{"formula": "Bi2 In1 Sb1 Te6", "case": "2D sheet", "xc": "DFT-PBEsol", "remark": "doubtful", "ionization energy [eV]": 5.3}
{"formula": "Al1 Fe3 Ge1 Mo3", "sg": "Pm", "case": "+1.6% biaxial strain in the (010) plane", "xc": "DFT-PBE", "computed VBM–CBM gap [eV]": 0.0}
{"formula": "In2AlP3", "sg": "P3m1", "case": "-1% biaxial strain in the (11-20) plane", "xc": "DFT-PBE", "ε_⊥ (normal to the (11-20) plane) [%]": 0.676}
{"formula": "C5 Ge1 Si6", "sg": "P31m", "xc": "DFT (LDA)", "E_form [eV/atom]": 0.0}
{"formula": "ordered Sn0.5Ge0.5O", "case": "2D sheet", "xc": "DFT-r2SCAN", "computed direct band gap [eV]": 2.630}
{"formula": "α-LiFeO2-type lithium indium oxide", "case": "-3.6% biaxial strain in the (001) plane", "xc": "DFT-PBEsol", "mean atomic volume [Å^3/atom]": 11}
{"formula": "Ba2ZrSnO6", "sg": "P4/mmm", "case": "+1.2% biaxial strain in the (110) plane", "lab value": "unstrained BaZr0.5Sn0.5O3 (alloy, Pm-3m): band gap = 4.2 eV (UV-vis diffuse reflectance at room temperature)", "xc": "HSE06@PBE", "computed direct band gap [eV]": 5.229}
{"formula": "wurtzite GaAs", "sg": "P63mc", "case": "+6.75% shear strain between [11-20] and [1-100]", "lab value": "unstrained GaAs (zincblende, F-43m): band gap = 1.43 eV", "xc": "GW (G0W0 from PBE)", "computed direct band gap [eV]": 0.942}
{"formula": "As1 Cr1 P4", "sg": "Pna2_1", "xc": "DFT-PBE", "E_form [eV/atom]": 0.0}
{"formula": "Al2 In1 La2 Sb1", "sg": "Imm2", "case": "-3% biaxial strain in the (001) plane", "xc": "DFT-r2SCAN", "computed VBM–CBM gap [eV]": 0.0}
{"formula": "Al1 Ga2 N3", "sg": "P-6m2", "xc": "PBE+D3(BJ)", "harmonic mean of the directional hole effective masses [m₀]": 1.750}
{"formula": "Zr2Ag", "sg": "I4/mmm", "xc": "DFT-PBEsol", "density of states within about 0.2 eV of the Fermi energy [states/eV per atom]": 0.621, "average electron speed at the Fermi level [10⁵ m/s]": 4.180, "Drude plasma energy ħω_p averaged over directions [eV]": 4.150, "bare in-plane plasma frequency ω_p,ab [eV]": 3.972, "ħω_p,c [eV]": 4.486, "orientation-averaged ρλ product [10⁻¹⁶ Ω m²]": 14.14}
{"formula": "Ba1 S2 Sn1", "sg": "P2_1/c", "case": "+1% uniaxial strain along [010]", "xc": "DFT-PBEsol", "remark": "without LO-TO splitting", "maximum zone-center phonon frequency (no LO-TO splitting) [cm^-1]": 275}
{"formula": "hexagonal WSi2", "sg": "P6222", "case": "+1.6% biaxial strain in the (0001) plane", "lab value": "unstrained WSi2 (I4/mmm): volume = 13.48 Å³/atom (diffraction)", "xc": "PW91", "mean atomic volume [Å^3/atom]": 14}
{"formula": "magnesium tin nitride (MgSnN2)", "sg": "P3m1", "xc": "SevenNet-l3i5 (machine-learned potential)", "mean atomic volume [Å^3/atom]": 15}
{"formula": "Ga3AlO6", "sg": "Cm", "case": "+1% biaxial strain in the (100) plane", "lab value": "Al0.5Ga1.5O3 (alloy, monoclinic beta, C2/m): band gap = 5.15 eV (film, XPS energy loss onset)", "xc": "DFT-PBEsol", "computed direct band gap [eV]": 2.354}